Calculated properties

Crystal, Space group, Case, Method, Remark, Result, experiment
CsKTe, "P4₂/mmc, No. 131", -, DFT (PBEsol), -, hole mass (harmonic mean over directions) 1.645 m_e; shear modulus (Hill average) 4.26 GPa; Young's modulus (Hill average) 11.50 GPa; elastic constant C11 19.02 GPa; elastic constant C12 10.91 GPa, -
ordered TaW₀.₅Mo₀.₅P₂, "P-6m2, No. 187", -, SevenNet-l3i5 (machine-learned potential), -, energy of formation -0.8 eV per atom, -
CrTe₂, "Pa-3, No. 205", -, DFT (PBEsol), without LO-TO splitting, top optical phonon 238 cm⁻¹, -
ZnAlSbTe, "R3m, No. 160", -2% [1-100] uniaxial strain, DFT (PBEsol), without LO-TO splitting, top optical phonon 323 cm⁻¹, -
Ga₃PSb₂, "I-4m2, No. 119", -, DFT (r2SCAN), -, volume 26 Å³ per atom, -
VCu₃, "I4/mmm, No. 139", -, MACE-MPA-0 (machine-learned potential), -, highest zone-centre vibration of the computed cell 235.1 cm⁻¹, -
Ga₂SSe₂, "I4₁md, No. 109", -, optB86b-vdW, doubtful: it includes the strain energy of another functional's geometry, energy of formation -0.6 eV per atom, -
WPt₃S₈, "P-3m1, No. 164", -, rVV10, -, volume 19 Å³ per atom, -
MgCd₆Se₆Te, "R3m, No. 160", -, PET-OMat-S+D3(BJ) (machine-learned potential), -, bulk modulus 48 GPa, -
Ag₃In₂GaS₆, "C2/m, No. 12", -, DFT (PBEsol), doubtful: it relaxed to a cell whose proportions differ from the given one's by over 8%, mean electron mass 0.17 electron masses, -
Cs₂PuBrCl₅, "Cm, No. 8", -, hybrid DFT (HSE06), -, net moment 0.4 μB per atom, -
LaCoP, "I4₁md, No. 109", keeping the LaRhP lattice, PET-OMat-S (machine-learned potential), without LO-TO splitting, top optical phonon 258 cm⁻¹, -
cassiterite (SnO₂), -, biaxially strained by -3.6% in the (100) plane, r2SCAN-L, -, "energy relative to the unstrained cell 26.73 meV/atom; mean in-plane stress, positive in tension -9.572 GPa", -
Be2SeTe, I-42d, +1.5% biaxial strain in the (100) plane, DFT (r2SCAN), -, static permittivity 8, -
Ti₃Ta₃Al₂C₄, "P3m1, No. 156", -, TPSS, -, volume 13 Å³ per atom, -
YSi₂TaS₈, "I-4m2, No. 119", -, DFT (PBEsol), -, bulk modulus 86 GPa, -
CdCo2P2, I4/mmm, +0.75% biaxial strain in the (100) plane, r2SCAN+SOC, -, volume 13 Å³ per atom, -
Ba₂OsBiO₆, "R-3, No. 148", under an applied pressure of 1.5 GPa, DFT (r2SCAN), not the ground state, lowest optical phonon at the zone centre (negative if imaginary) 36.86 cm⁻¹, -
MgYIr₂Ga₂, "P-3m1, No. 164", biaxially strained by +1% in the (0001) plane, hybrid DFT (HSE06), -, "density of states within about 0.2 eV of the Fermi level 0.170 states/eV per atom; energy relative to the unstrained cell 3.431 meV/atom; mean in-plane stress, positive in tension 3.079 GPa", -
FeB-type TiB, -, -, r2SCAN+D3(BJ), -, volume 10 Å³ per atom, volume 10.67 Å³/atom (diffraction)
MgHgTe2, P-4m2, -, vdW-DF3-opt1, -, volume 34 Å³ per atom, -
BeHg₂Zn₂Te₅, "R3m, No. 160", -, HISS, -, calculated smallest direct gap 1.279 eV; hole mass (harmonic mean over directions) 0.234 m_e, -
Ni₂CuIn, "P4/mmm, No. 123", -, DFT (PBEsol), -, elastic constant C13 142.2 GPa; elastic constant C33 215.0 GPa; elastic constant C44 105.9 GPa; Drude plasma energy (mean over directions) 4.426 eV; Drude plasma energy (in the basal plane) 3.837 eV; Drude plasma energy (along c) 5.416 eV, -
ZrSi2-type HfGe₂, -, -1% [001] uniaxial strain, optB86b-vdW, -, density of states within about 0.2 eV of the Fermi level 0.287 states/eV per atom, -
In5As2Sb3, R3m, -0.75% biaxial strain in the (11-20) plane, hybrid DFT (HSE06), -, calculated band gap 0.0 eV, "unstrained InAs0.4Sb0.6 (alloy, F-43m): optical gap 0.1 eV (298 K, approximate composition of gap minimum; may be raised by Moss-Burstein shift, optical absorption)"
MoPt3Al2, P4/mmm, -, BEEF-vdW, -, elastic constant C33 274.7 GPa; elastic constant C44 91.34 GPa; Poisson's ratio (Hill average) 0.337; longitudinal speed of sound in a polycrystal 4.734 km/s; transverse speed of sound in a polycrystal 2.347 km/s; elastic Debye temperature 317.9 K, -
CsInS₂, "R-3m, No. 166", -, PET-MAD-S 1.6 (machine-learned potential), without LO-TO splitting, top optical phonon 279 cm⁻¹, -
Ti2Nb3N5, P-6m2, -, DFT (LDA), doubtful: it includes the strain energy of another functional's geometry, energy of formation -1.7 eV per atom, -
Y2Fe4SiGe3, Amm2, -, r2SCAN+SOC, -, "density of states within about 0.4 eV of the Fermi level 0.733 states/eV per atom; largest spin moment on one atom 2.266 μB; largest orbital moment on one atom, in size 0.054 μB", -
ordered PbS₀.₂₅Te₀.₇₅, "C2/m, No. 12", -1.5% [010] uniaxial strain, r2SCAN0, -, calculated band gap 1.7 eV, -
NaAlP2Se3S3, P1, -, vdW-DF2, -, volume 25 Å³ per atom, -
Ba₃Sb₂O₈, "R-3m, No. 166", biaxially strained by -2.4% in the (0001) plane, DSH, -, calculated smallest direct gap 6.504 eV, -